r²SCAN predicts that Zr$_{6}$PtPb in F4$_{1}$32 has a computed energy band gap of 0.0 eV. r2SCAN+rVV10 predicts that ZnGaSnAs$_{3}$ in Cm has a computed energy band gap of 0.4 eV. r²SCAN predicts that Ir2InSb in P-6m2 has a computed energy band gap of 0.0 eV. r2SCAN+rVV10 gives CsAgTe in C2/m a computed energy band gap of 1.1 eV. r2SCAN+rVV10 predicts that Li$_{3}$PbBi$_{3}$ZnCl$_{16}$ in P-4 has a computed energy band gap of 3.8 eV. r²SCAN gives Ni$_{4}$CuBe$_{8}$ in R-3m a computed energy band gap of 0.0 eV. HSE06 gives CuTeSeBr in P2$_{1}$/c a computed energy band gap of 1.8 eV. r²SCAN predicts that ScInSe$_{2}$ in R-3m has a computed energy band gap of 0.4 eV. r2SCAN+U gives GaHfMo$_{3}$O$_{8}$ in P6$_{3}$mc a computed energy band gap of 2.4 eV. G0W0 with spin-orbit coupling gives Ga$_{2}$Ge$_{2}$O$_{7}$ in C2/m a computed energy band gap of 5.3 eV. HSE06 gives Te2O5 in P21 a computed energy band gap of 3.2 eV. HSE06 gives CdAlGe$_{3}$Si$_{3}$AsS in R3m a computed energy band gap of 0.0 eV. HSE06 gives CuCd$_{2}$AlSe$_{4}$ in I-42m a computed energy band gap of 1.8 eV. HSE06 gives ZnAs$_{2}$Cl$_{2}$ in R-3m a computed energy band gap of 2.3 eV. r²SCAN gives tantalum diantimonide in C2/m a computed energy band gap of 0.0 eV. Experimentally, it has a band gap of 0 eV (a metal, no gap). HSE06 gives La$_{2}$CuThO$_{6}$ in P4/mmm a computed energy band gap of 2.2 eV.